{"compound": "Bi2Pt2O7", "space_group": "Fd-3m", "system": "Ga substituting for Pt, 1 in 8", "method": "PBEsol", "substitution energy E_sub [eV]": -3.12}
{"compound": "In2NiY (001) surface", "space_group": "No. 63", "system": "film 3.6 angstroms in thickness", "method": "LDA", "vacuum work function [eV]": 4.15}
{"compound": "CaNi4Si6", "space_group": "I-42m", "method": "HSE06", "calculated energy gap [eV]": 0.00}
{"compound": "GaInSSe", "space_group": "No. 160", "method": "PET-OMat-S+D3(BJ) (machine-learned potential)", "K_0 [GPa]": 31}
{"compound": "TaGa2SbO8", "space_group": "No. 65", "system": "germanium substituting for gallium, site fraction 1/8", "method": "r²SCAN", "a [Å]": 6.440, "b-axis length [Å]": 6.573, "cell length c [Å]": 6.139, "average distance from the dopant site to its 6 nearest neighbors [Å]": 1.919, "change in average atomic volume [%]": 0.079}
{"compound": "Cr3NbC4", "space_group": "No. 221", "method": "BEEF-vdW", "density of states within about 0.4 eV of the Fermi energy [states/eV per atom]": 0.757, "near-E_F spin polarization [%]": 56.10, "largest local spin magnetic moment μ_spin [μ_B]": 1.944}
{"compound": "GaMnGe", "space_group": "No. 129", "method": "PBEsol+DMFT", "largest persistent d-electron local moment in the paramagnet [μ_B]": 2.480, "largest instantaneous d-shell magnetic moment [μ_B]": 2.946}
{"compound": "CrMnSe4", "system": "sheet", "method": "r²SCAN+rVV10", "density of states within about 0.4 eV of the Fermi energy [states/eV per atom]": 0.348, "near-E_F spin polarization [%]": 57.70, "largest local spin magnetic moment μ_spin [μ_B]": 3.305}
{"compound": "B2 ruthenium monoaluminide", "method": "LDA (VWN)", "density of states within about 0.4 eV of the Fermi energy [states/eV per atom]": 0.765}
{"compound": "2H-TaS2", "space_group": "P63/mmc", "method": "rev-vdW-DF2", "cell volume per atom [Å^3/atom]": 19.5, "experimental value": "volume = 19.18 Å³/atom (diffraction)"}
{"compound": "GaZnIrTi (110) surface", "space_group": "No. 216", "system": "film 10.8 angstroms in thickness", "method": "HISS+SOC", "calculated energy gap [eV]": 0.00}
{"compound": "Zn4CdSeTe4", "space_group": "No. 160", "method": "PBEsol+D3(BJ)", "remark": "doubtful: it includes the strain energy of another functional's geometry", "E_f [eV per atom]": -0.31}
{"compound": "CuLiY2Ba2Se6", "space_group": "No. 6", "method": "r²SCAN", "cell volume per atom [Å^3/atom]": 27.6}
{"compound": "germanium(II) telluride", "space_group": "No. 156", "system": "freestanding sheet, 2-layer-thick film", "method": "vdW-DF-C09", "remark": "doubtful", "E_vac − E_VBM [eV]": 4.92}
{"compound": "ordered Mg1.5Zn1.5La", "space_group": "No. 160", "system": "neutral zinc vacancy (site 1 of 3), 32-atom cell, chemical potentials of the pure elements", "method": "TM", "remark": "doubtful: it includes the strain energy of another functional's geometry", "defect formation enthalpy ΔH_f [eV]": 0.72}
{"compound": "CuAl", "system": "(010)-oriented film, thickness ≈ 8 Å, indices referred to the ordered cell, In substituted for the outermost Al", "method": "PBEsol", "density of states within about 0.2 eV of the Fermi energy [states/eV per atom]": 0.422}
{"compound": "RhKRb2F6 (110) surface", "space_group": "No. 225", "system": "film 9.4 angstroms in thickness", "method": "r²SCAN", "E_vac − E_CBM [eV]": 2.71}
{"compound": "MoAl5", "space_group": "C2/c", "system": "Mn substituting for Al (next to 9 Al and 3 Mo), 1 in 30", "method": "HSE06", "density of states within about 0.4 eV of the Fermi energy [states/eV per atom]": 0.188, "near-E_F spin polarization [%]": -14.11, "net spin magnetisation per cell [μ_B]": 4.454, "largest local spin magnetic moment μ_spin [μ_B]": 4.054}
{"compound": "In6SeS", "space_group": "P2/m", "method": "r²SCAN+rVV10", "remark": "doubtful: it includes the strain energy of another functional's geometry", "E_mix (ref. In3Se and In3S, both R-3m) [meV/atom]": 2.724}
{"compound": "Y3Zn11", "space_group": "C2/m", "system": "neutral Y interstitial, 28-atom cell", "method": "BLYP", "density of states within about 0.4 eV of the Fermi energy [states/eV per atom]": 0.417}
{"compound": "Si", "space_group": "P2221", "system": "neutral H interstitial, 72-atom cell", "method": "HSE06", "calculated widest gap in the density of states around E_F [eV]": 0.648, "calculated HOMO-LUMO gap [eV]": 0.648, "net spin magnetisation per cell [μ_B]": 1, "largest local spin magnetic moment μ_spin [μ_B]": 0.164, "experimental value": "undoped Si (crystalline, Fd-3m): band gap = 1.1 eV"}
{"compound": "AuLaS2", "space_group": "No. 166", "method": "BEEF-vdW", "calculated energy gap [eV]": 2.33}
{"compound": "Pt5Mo", "space_group": "No. 189", "method": "HSE06", "density of states within about 0.4 eV of the Fermi energy [states/eV per atom]": 0.791}
{"compound": "In2Al3P3As2", "space_group": "Imm2", "system": "(010) surface, 8.1 Å film", "method": "PBEsol", "surface energy per unit area [J/m²]": 0.78}
{"compound": "RbKMg2BiSb", "space_group": "Imm2", "method": "HSE06", "remark": "doubtful: it includes the strain energy of another functional's geometry", "E_mix (ref. RbKMg2Bi2 and RbKMg2Sb2, both P4mm) [meV/atom]": 1.210}
{"compound": "Sn3Pd4Mg2 (110) surface", "space_group": "No. 12", "system": "film 7.8 angstroms in thickness", "method": "HSE06", "vacuum work function [eV]": 3.89}
{"compound": "Au4NiCoMg6", "space_group": "No. 139", "method": "r²SCAN", "magnetic moment [μB/atom]": 0.11}
{"compound": "Ca2Pb", "space_group": "Pnma", "system": "neutral Ca vacancy (13-fold site), 24-atom cell", "method": "PBEsol", "mean radial displacement of the defect's first coordination shell (positive outward) [Å]": -0.097, "largest atomic shift in the host crystal [Å]": 0.632}
{"compound": "HgCd2MgS4", "space_group": "No. 6", "system": "neutral magnesium antisite on the cadmium site (site 1 of 2), 32-atom cell, chemical potentials of the pure elements", "method": "r²SCAN+SOC", "remark": "doubtful: it includes the strain energy of another functional's geometry", "defect formation enthalpy ΔH_f [eV]": -1.68}
{"compound": "Al3Ga2In2N7", "space_group": "No. 8", "method": "HSE06", "remark": "doubtful: it includes the strain energy of another functional's geometry", "E_mix (ref. In4Al3N7 and Ga4Al3N7, both Imm2) [meV/atom]": 11.53}
{"compound": "calcium perrhenate", "space_group": "No. 12", "method": "PET-OMAD-S+D3(BJ) (machine-learned potential)", "cell volume per atom [Å^3/atom]": 15.2}
{"compound": "Ag2RhBr6", "space_group": "P-31m", "method": "LDA", "density of states within about 0.4 eV of the Fermi energy [states/eV per atom]": 0.705}